DFT results

Experimentally, unstrained YTaO4 (C2/c) has an optical gap of 5.0 eV (single crystal, absorption edge from Tauc plots of polarized transmittance). With HSE06@PBE, we obtain for M'-type yttrium orthotantalate (+0.5% equibiaxial strain in (100)) a calculated smallest direct gap of 6.372 eV.

With GGA-PBEsol, we obtain for BaHfN₂ in R3m (-1.2% equibiaxial strain in (0001)) an energy relative to the unstrained cell of 3.631 meV/atom and a mean in-plane stress, positive in tension of -2.464 GPa.

Experimentally, Sr2Mn2O5 (Pbam) has an ordered moment of 3.44 μB (for Mn, at 20 K, by neutron diffraction, on a powder). Calculations on Sr2Mn2O5 in Pbam (+0.75% biaxial strain in the (010) plane) with r2SCAN meta-GGA (remark: not the ground state) yield a largest spin moment on one atom of 3.643 μB, an energy relative to the unstrained cell of 0.871 meV/atom and a mean in-plane stress, positive in tension of 1.727 GPa.

Calculations on Mg₂CdZnO₄ in P3m1 (P3m1 site ordering, fraction of unlike pairs = 10%) with r2SCAN meta-GGA yield a formation energy of -2.13 eV per atom.

Calculations on Cs₆AuCuO₂ in P6̄m2 (+0.5% equibiaxial strain in (0001)) with MACE-MPA-0 (machine-learned potential) yield a volume of 39.8 Å³ per atom.

With rev-vdW-DF2, we obtain for a sheet of CdPbO2 (+2% biaxial strain in its plane) (remark: doubtful) an electron affinity of 2.67 eV.

Calculations on MgHg₂STe₂ in P3m1 with WC (remark: doubtful: it includes the strain energy of another functional's geometry) yield a formation energy of -0.38 eV per atom.

With PBEsol+D3(BJ), we obtain for Mg2SiO4 in Fd-3m (-2.4% uniaxial strain along [110]) a mean electron effective mass of 0.39 electron masses.

With GGA-PBEsol, we obtain for InGaAlSb3 in P3m1 a density of 5.179 g/cm³, a mean distance to the nearest neighbour of 2.684 Å, a lattice constant a of 4.431 Å, a lattice constant c of 10.88 Å and a mean distance from the Sb site to its 4 nearest neighbours of 2.717 Å.

When Fe3Pd (Pm-3m) is measured, the volume is 13.91 Å³/atom (diffraction). With BLYP, we obtain for L12 Fe₃Pd a volume of 13.6 Å³ per atom.

Calculations on NiAs-type NiBi in P63/mmc (-1% uniaxial strain along [0001]) with DFT-LDA yield a lowest optical phonon at the zone centre (negative if imaginary) of 97.66 cm⁻¹.

With GGA-PBEsol, we obtain for Cd₃Hg₃SeTe₅ in Cm a calculated band gap of 0.00 eV.

Calculations on SrCu₂TiSe₄ in Ama2 with GGA-PBE yield a density of 4.878 g/cm³, a mean distance to the nearest neighbour of 2.529 Å, a lattice constant a of 10.92 Å, a lattice constant b of 10.91 Å, a lattice constant c of 6.610 Å and a mean distance from the Ti site to its 4 nearest neighbours of 2.422 Å.

Calculations on rhombohedral nickel subsulphide (+3% equibiaxial strain in (0001)) with MACE-MPA-0 (machine-learned potential) yield an energy relative to the unstrained cell of 14.71 meV/atom and a mean in-plane stress, positive in tension of 5.537 GPa.

With DFT-LDA, we obtain for Zn₄WO₇ in F4̄3m (+1% equibiaxial strain in (111)) (remark: doubtful) an energy relative to the unstrained cell of 1.804 meV/atom.

Calculations on sodium lanthanum titanate (NaLaTi₂O₆) in P4/mmm with SevenNet-0 (machine-learned potential) yield a formation energy of -3.08 eV per atom.

With r2SCAN+D3(BJ)-ATM, we obtain for Sn₃ZnO₄ in P1̄ a volume of 17.1 Å³ per atom.

With GGA-PBE, we obtain for Mn3Co3Ge2 in Amm2 a formation energy of -0.07 eV per atom.

With GGA-PBEsol, we obtain for a nanosheet of Nb₄SiSe₄ (fixed Nb₄SiTe₄ cell) (remark: doubtful) a work function of 5.28 eV.

With PET-MAD-S 1.6 (machine-learned potential), we obtain for HfZrTi₂W₈ in P3m1 (+2.4% biaxial strain in (0001), no Poisson relaxation) an energy relative to the unstrained cell of 27.20 meV/atom and a mean in-plane stress, positive in tension of 9.786 GPa.

Calculations on ScGa3B3 in R3m with GGA-PBEsol (remark: doubtful) yield a lattice constant a of 7.789 Å.

Calculations on MgHgO₂ in P3m1 with GGA-PBE yield a formation energy of -1.36 eV per atom.

Calculations on TiNb₄C₂N₃ in R3̄m with PET-MAD-S 1.6 (machine-learned potential) yield a lowest optical phonon at the zone centre (negative if imaginary) of 90.32 cm⁻¹.

With GGA-PBE, we obtain for Ba4CaZr5O15 in Cmmm (-2% uniaxial strain along [001]) an energy relative to the unstrained cell of 5.250 meV/atom and a uniaxial stress, positive in tension of -5.811 GPa.